First-principles data

AgCd2GaO4 (P-3m1, No. 164) by r²SCAN => volume 14 Å³ per atom
C4N4S4 (P-1) by r²SCAN+D4 => density 2.25 g/cm³, states at Fermi level 0.296 per eV per atom
TiIr3Te6 (P-31c, No. 163) by r²SCAN => volume 24 Å³ per atom
Ca2NiZnP2 (P-6m2, No. 187) by GGA-PBE => net moment 0.0 μB per atom
LaSc3O6 (P63/m, No. 176) by r²SCAN => density 4.51 g/cm³, energy above competing phases 90 meV/atom, cohesive energy 7.06 eV/atom
Cs3TlF6 (R-3c, No. 167) by HSE06 => computed band gap 5.8 eV
KFeO2 (Pna21) by GGA-PBE => largest atomic moment 3.19 μB, magnetisation 0.00 T, lead of parallel spins over the best other order -655 meV per magnetic atom [measured: KFeO2 (Pbca): ordered moment = 3.91 μB (for Fe)]
RbBi2IF6 (C2, No. 5) by HSE06 => computed least direct gap 4.23 eV
Ag2GeS3 (Cmc21, No. 36) by HSE06 => computed band gap 1.6 eV [measured: optical gap = 2.04 eV (extrapolated as for an indirect gap, at an unstated temperature, by diffuse reflectance, on a polycrystalline sample)]
TaReGe (Pnma) by GGA-PBE => volume 16 Å³ per atom
niobium tetrafluoride (Immm, No. 71) by r²SCAN+rVV10 => net moment 0.0 μB per atom
TlBiO2 (I-4) by GGA-PBEsol => net moment 0.0 μB per atom
NaEuAlNbO6 (Cm, No. 8) by r²SCAN => computed band gap 0.0 eV
Cs3PaO4 (I-4m2) by r²SCAN => energy of formation -2.5 eV per atom
LiCd2AlS4 (Pm, No. 6) by HSEsol => computed band gap 2.4 eV
Rb2Co3Pd14 (R-3m) by r²SCAN => net moment 0.5 μB per atom
Rb6(O2)Br4 (C2/c) by r²SCAN => electronic permittivity by r2SCAN 2.51
Pa2O3Cl4 (C2/m, No. 12) by HSE06 => band gap by HSE06 4.18 eV
CaRuSiO5 (C2/c, No. 15) by r²SCAN => energy of formation -2.5 eV per atom
NaMn2AsS (I41md) by r²SCAN => energy of formation -0.9 eV per atom
LuFe2 (P63/mmc, No. 194) by r²SCAN => volume 16 Å³ per atom
calciborite (calcium metaborate) (Pccn, No. 56) by r²SCAN => energy of formation -2.9 eV per atom [measured: CaB2O4 (Pbcn): formation enthalpy = -2031 kJ/mol (298 K)]
Cs2KIrF6 (Fm-3m, No. 225) by r²SCAN => computed band gap 3.1 eV
lithium hexafluoroarsenate (R-3, No. 148) by HSE06 => computed least direct gap 8.46 eV
RbLaS2 (P-3m1, No. 164) by r²SCAN => volume 31 Å³ per atom [measured: RbLaS2 (R-3m): volume = 30.54 Å³/atom (293 K, diffraction)]
CsFeO(SeO3) (P21, No. 4) by GGA-PBE => volume 23 Å³ per atom
Sr2Lu2S5 (Cm, No. 8) by r²SCAN+rVV10 => density 5.17 g/cm³, cohesive energy 5.56 eV/atom
(H3O)Na2(HF)(HF2)2F (C2/m) by r²SCAN+rVV10 => density 1.99 g/cm³, energy above competing phases 36 meV/atom, cohesive energy 3.56 eV/atom
Ca2FeAlO5 (Ima2) by r²SCAN+U => volume 12 Å³ per atom
K2NiAs2 (Cmcm, No. 63) by GGA-PBE => volume 26 Å³ per atom [measured: volume = 26.32 Å³/atom (diffraction)]
yellow thallium(I) iodide by G0W0@r²SCAN, before the exciton => computed band gap by G0W0, before the exciton 3.26 eV
Rb2CuFeCl6 (I4/mmm, No. 139) by r²SCANh => computed band gap 1.3 eV